C6H6AgNO2 (P21/c): theory against experiment

Volume: calculated: r2SCAN+rVV10 9.67 Å³/atom | measured: 10.20 Å³/atom (150 K, diffraction)